When a Pd-for-Ru substitution in AlNiRuNb in F-43m, No. 216 (1 of 8 replaced) is calculated with r²SCAN, the lattice constant a is 6.090 Å, the average nearest-neighbor distance at the 8-coordinate dopant site is 2.652 Å and the change in cell volume per atom is 0.517 %.
When a Hg-for-Au substitution in CuAuK4As2 in C2/m, No. 12 (1 of 4 replaced) is calculated with r²SCAN, the lattice constant a is 7.747 Å, the cell parameter along the b axis is 9.973 Å, the unit cell dimension c is 5.931 Å, the average nearest-neighbor distance at the 2-coordinate dopant site is 2.651 Å and the change in cell volume per atom is 0.731 %.
We ran r²SCAN on Au substituting for Zn in zinc-blende ZnS in F-43m (12.5% Au) and found that its lattice constant a is 5.420 Å, its average nearest-neighbor distance at the 4-coordinate dopant site is 2.435 Å and its change in cell volume per atom is 1.705 %.
When an ultrathin sheet of tin monosulfide is calculated with GGA-PBEsol, the lattice constant a is 4.042 Å, the cell parameter along the b axis is 5.733 Å, the mean nearest-neighbor separation is 2.553 Å, the thickness d from the bottommost to the topmost atom is 2.848 Å and the average nearest-neighbor distance around Sn (CN = 3) is 2.710 Å.
When a Sc-for-Y substitution in Lu2Y2La2O9 in P-3m1, No. 164 (1 of 6 replaced) is calculated with HSE, the lattice constant a is 3.714 Å, the unit cell dimension c is 17.77 Å, the average nearest-neighbor distance at the 7-coordinate dopant site is 2.413 Å and the change in cell volume per atom is -0.254 %.
We ran GGA-PBEsol on In6Au5CuCo3 in P31m, No. 157 (middle dopant–dopant configuration) and found that its lattice constant a is 7.604 Å, its unit cell dimension c is 10.85 Å and its shortest Cu···Cu pair distance d_min is 4.390 Å.
We ran r²SCAN on a Cd-for-In substitution in VSnInBr6 in P312, No. 149 (1 of 6 replaced) and found that its lattice constant a is 7.151 Å, its unit cell dimension c is 6.625 Å, its average nearest-neighbor distance at the 6-coordinate dopant site is 2.870 Å and its change in cell volume per atom is -3.612 %.
When GaCd2AgSe4 in I-42m, No. 121 is calculated with r²SCAN, the lattice constant a is 6.082 Å and the unit cell dimension c is 11.61 Å.
We ran r²SCAN on an Al-for-Ti substitution in cubic Laves phase Co2Ti (1 of 8 replaced) and found that its lattice constant a is 6.568 Å, its average nearest-neighbor distance at the 16-coordinate dopant site is 2.743 Å and its change in cell volume per atom is -0.468 %.
When a Pd-for-Nb substitution in niobium monosulfide in P-3m1, No. 164 (1 of 18 replaced) is calculated with r²SCAN, the lattice constant a is 3.320 Å, the unit cell dimension c is 6.591 Å, the average nearest-neighbor distance at the 6-coordinate dopant site is 2.572 Å and the change in cell volume per atom is 0.962 %.
When Nb2LaKO6 in I-42m, No. 121 is calculated with r²SCAN, the lattice constant a is 5.675 Å, the unit cell dimension c is 8.076 Å, the ρ is 5.872 g/cm3, the mean nearest-neighbor separation is 2.154 Å and the shortest interatomic distance is 2.019 Å.
When PtVHf2N in P4/mmm, No. 123 is calculated with r²SCAN, the lattice constant a is 4.405 Å and the unit cell dimension c is 3.845 Å.
We ran GGA-PBEsol on AcMnOTe2 in C2/m (remark: not the ground state) and found that its lattice constant a is 12.07 Å, its cell parameter along the b axis is 4.160 Å and its unit cell dimension c is 9.154 Å.
We ran r²SCAN on Ga5InP5As in Cm, No. 8 and found that its lattice constant a is 13.21 Å, its cell parameter along the b axis is 3.916 Å and its unit cell dimension c is 11.18 Å.
We ran r²SCAN on a Ga-for-Hg substitution in SnHgAg2STe3 in Cm, No. 8 (1 of 4 replaced) and found that its lattice constant a is 8.748 Å, its cell parameter along the b axis is 9.014 Å, its unit cell dimension c is 7.677 Å, its average nearest-neighbor distance at the 4-coordinate dopant site is 2.591 Å and its change in cell volume per atom is -0.566 %.
We ran r²SCAN on Al substituting for Ge in Zr2Fe3Ge in P63/mmc (1 in 6) and found that its lattice constant a is 5.018 Å, its unit cell dimension c is 8.316 Å, its average nearest-neighbor distance at the 6-coordinate dopant site is 2.552 Å and its change in cell volume per atom is 0.098 %.
We ran r²SCAN on O substituting for N (site 2 of 4) in Ga5Al2N7 in Imm2 (14.3% O) and found that its lattice constant a is 3.173 Å, its cell parameter along the b axis is 22.22 Å, its unit cell dimension c is 4.502 Å, its average nearest-neighbor distance at the 4-coordinate dopant site is 2.014 Å and its change in cell volume per atom is 2.147 %.
In the lab, Zn3BPO7 (Cm) shows a = 9.725, b = 12.72, c = 4.874 Å (single crystal, single-crystal X-ray diffraction, on the paper's own axes). We ran HSE on alpha-Zn3BPO7 and found that its lattice constant a is 9.757 Å, its cell parameter along the b axis is 12.85 Å and its unit cell dimension c is 4.914 Å.
When an O-for-P substitution (site 2 of 2) in Al2NP in P3m1, No. 156 (1 of 8 replaced) is calculated with r²SCAN, the lattice constant a is 3.444 Å, the unit cell dimension c is 11.44 Å, the average nearest-neighbor distance at the 4-coordinate dopant site is 2.215 Å and the change in cell volume per atom is -2.239 %.
When a Te-for-P substitution in paraelectric SnPS3 (1 of 8 replaced) is calculated with r²SCAN (remark: doubtful: the cells may differ in a second way, such as a distortion that only some of them made, so their differences needn't come from the stated change), the lattice constant a is 6.711 Å, the cell parameter along the b axis is 7.760 Å, the unit cell dimension c is 11.82 Å and the change in cell volume per atom is 5.773 %.
When TaMo3CN3 in P3m1 is calculated with r²SCAN, the lattice constant a is 2.882 Å and the unit cell dimension c is 11.49 Å.
We ran r²SCAN+D3(BJ) on Bi2ZnF12 in P-1, No. 2 and found that its lattice constant a is 5.036 Å, its cell parameter along the b axis is 5.481 Å, its unit cell dimension c is 8.675 Å, its ρ is 5.791 g/cm3, its mean nearest-neighbor separation is 1.990 Å and its mean layer spacing is 8.271 Å.
When Ga4NAs2Sb in Fmm2, No. 42 is calculated with HSE, the lattice constant a is 7.815 Å, the cell parameter along the b axis is 7.817 Å, the unit cell dimension c is 10.72 Å, the ρ is 5.726 g/cm3, the mean nearest-neighbor separation is 2.196 Å and the average nearest-neighbor distance around As (CN = 4) is 2.457 Å.
When RhCo7 in Imm2, No. 44 is calculated with GGA-PBEsol, the lattice constant a is 2.511 Å, the cell parameter along the b axis is 16.07 Å, the unit cell dimension c is 4.316 Å, the ρ is 9.828 g/cm3, the mean nearest-neighbor separation is 2.439 Å and the average nearest-neighbor distance around Rh (CN = 12) is 2.512 Å.